crystal	space group	system	method	remark	formation energy from the elements [eV atom⁻¹]	measured
rhombohedral Cd1 Mg1 N1 Sc1	#160	-	GAM	-	0.18	-
tetragonal As2 Co2 Y1	#139	-	HSE06	-	-0.74	-
Sr2Tl2Se5	Ima2	-	PBEsol	-	-0.91	-
orthorhombic Al1 Co5	#38	ferromagnetic order	BEEF-vdW	doubtful: it includes the strain energy of another functional's geometry	-0.09	-
tetragonal Ag4 Cd1 Sc5	#123	-	PET-OMat-S (machine-learned potential)	-	-0.29	-
cubic Cr11 Si5	#221	-	MS-PBEl	doubtful: it includes the strain energy of another functional's geometry	-0.09	-
hexagonal Al1 Pt2	#194	-	optB88-vdW	doubtful: it includes the strain energy of another functional's geometry	-0.80	Al1 Pt2 (Pmma): formation enthalpy = -264 kJ/mol, or -0.9121 eV/atom (quoted from the de Boer 1988 and Pretorius 1991 compilations)
tetragonal Ag2 Ni5 Zr1	#139	-	PBEsol	-	-0.10	-
monoclinic O4 Ti1 V1	#12	-	r²SCAN	-	-3.01	-
tetragonal Co1 Fe5 Rh2	#123	-	HSE06	doubtful: it includes the strain energy of another functional's geometry	-0.39	-
hexagonal Mo1 N4 V2 Zr1	#187	-	MACE-MPA-0 (machine-learned potential)	-	-0.86	-
rhombohedral ordered Hg0.4Mg0.6Te	#160	-	PBEsol	-	-0.54	-
rhombohedral Ga4 Ir2 Mn1	#166	-	BEEF-vdW	-	-0.38	-
RbRuO3	P21/c	-	PBEsol	not the ground state	-1.24	-
monoclinic Li2 Na2 O4 Ta1	#12	-	PBEsol	-	-2.10	-
trigonal Nb1 S2 Se6 Sn3	#156	-	N12	doubtful: it includes the strain energy of another functional's geometry	-0.41	-
rhombohedral Ag5 Pd1 Sn2	#160	-	AM05	doubtful: it includes the strain energy of another functional's geometry	-0.12	-
Au2AgIn	I4/mmm	-	r²SCAN	-	-0.14	-
hexagonal Cd1 La1 Pb1	#186	-	HSE06	doubtful	-0.55	-
monoclinic Al1 Ba2 P1 Sn1	#11	-	LDA	-	-0.83	-
orthorhombic La3 O8 Y1 Zn2	#38	-	WC	doubtful: it includes the strain energy of another functional's geometry	-3.01	-
rhombohedral Pd1 Ru1 Si4	#166	-	LDA	-	-0.34	-
tetragonal Co5 Ta4 V1	#123	-	BEEF-vdW	doubtful: it includes the strain energy of another functional's geometry	-0.08	-
orthorhombic Cr3 Rh13	#38	-	r²SCAN	doubtful	-0.07	-
monoclinic C1 N5 Nb1 Ta1 W4	#6	-	PBEsol	-	-0.66	-
tetragonal Ag1 Cu2 Se4 V1	#111	-	optB88-vdW	-	-0.34	-
monoclinic C2 Fe1 Sc2	#12	-	r²SCAN	-	-0.46	-
tetragonal S1 Sb2 Sr4	#139	-	HSE06	-	-1.41	-
monoclinic Hg1 Pb1 Te4 Zn2	#12	-	PBEsol	-	-0.18	-
trigonal Ag2 Cd1 S1 Te1	#156	-	PBEsol	-	-0.12	-
rhombohedral Al7 Pd2 Y3	#166	-	PET-MAD-S 1.6 (machine-learned potential)	-	-0.76	-
Rb2AgAuH6	I4/mmm	-	WC	-	-0.23	-